First-principles data

| compound | space group | system | method | remark | result | experimental value |
|---|---|---|---|---|---|---|
| U₄Te₃O₄ | I4/mmm, No. 139 | uniaxially strained by +3% along [001] | r2SCAN | - | highest spin moment of any atom 2.548 μ_B | - |
| TiS₂ | - | sheet | PBEsol | - | work function φ 5.74 eV | - |
| GaPO₄ | C2/m, No. 12 | - | PBEsol | - | V/N 11.5 Å³/atom | GaPO4 (P3121): volume = 12.60 Å³/atom (173 K, diffraction) |
| Pb3MgS4 | P4/mmm | - | PET-MAD-S 1.6 (machine-learned potential) | - | lowest zone-center optical phonon frequency (negative if imaginary) -115.4 1/cm | - |
| RbAuS2 | Cmcm | - | HSE06 | doubtful | hole effective mass (harmonic mean over directions) 1.229 mₑ | - |
| Co₅Pd₂Ni₅ | C2/m, No. 12 | under biaxial strain of -3% in the (010) plane | PBEsol | - | V/N 10.8 Å³/atom | - |
| SnGeO₄ | Cmmm, No. 65 | under biaxial strain of +1.2% in the (100) plane | evGW0@PBEsol | - | calculated E_g^dir 2.839 eV | - |
| MgTi3Ru4 | R-3m | +2% biaxial strain in the (0001) plane | HSE06 | - | calculated E_g 0.00 eV | - |